Computed values

hcp lithium in #194
functional: GGA-PBE
volume: 20.1 Å3/atom
experiment: volume = 21.34 Å³/atom (78 K, diffraction)

PdNi in #166
functional: r²SCAN
N(E) within ~0.2 eV of EF: 0.534 states/eV per atom
mean Fermi speed: 5.140 10⁵ m/s
spin polarisation in the vicinity of the Fermi level: -44.65 %
highest spin moment of any atom: 1.068 μ_B

Bi3PbCo2 in #58
functional: GGA-PBE
highest spin moment of any atom: 0.010 μ_B

SrLi4Se2I2 in #123, +1% uniaxial strain along [110]
functional: RPBE
conduction-band effective mass: 0.55 m_0